DFT results

1. CdMnTe2 (P3m1), (11-20) surface, 9.0 Å film: GGA-PBEsol (remark: not the ground state) surface formation energy 0.29 J m-2
2. Al2GaIn3N6 (P1, no. 1), P on the N site (P_N) (site 2 of 6), 1 out of 12: MACE-MPA-0 (machine-learned potential) substitution energy E_sub 1.75 eV
3. BiSeI (Pnma, no. 62), (010) surface plane, 8.5-Å-thick slab: LDA IP 6.07 eV; vs observed: BiSeI (Pnma): ionisation energy = 6.3 eV (approximate; BiOI contamination observed on sample surface)
4. YBiO3 (P3m1, no. 156), (11-20) surface plane, 7.5-Å-thick slab: HSE06@PBE calculated E_g 3.78 eV; vs observed: YBiO3 (defective fluorite-type cubic, Fm-3m): smallest direct gap = 3.6 eV (film, spectroscopic ellipsometry and optical transmission)
5. MoWSe4 (C2/m, no. 12), 2D sheet, 1-layer slab: GGA-PBEsol IP 5.37 eV
6. NbTaTiC3 (P3m1, no. 156), P on the C site (P_C) (next to 3 Ta and 3 Ti), x_P = 3.7%: GGA-PBEsol unit-cell edge length a 3.130 Å, c 7.655 Å, average distance from the dopant site to its 6 nearest neighbors 2.367 Å, volume change per atom 1.653 %
7. Sc2InN3 (P-3m1), C substituting for N (next to 3 In and 3 Sc), 1 in 12: GGA-PBE unit-cell edge length a 3.264 Å, c 7.902 Å, average distance from the dopant site to its 6 nearest neighbors 2.299 Å, volume change per atom 0.963 %
8. TiAs (P63/mmc, no. 194), Ge on the As site (Ge_As) (site 1 of 2), 1 out of 16: GGA-PBE near-Fermi-level density of states (DOS, window half-width ≈ 0.4 eV) 0.550 states/eV per atom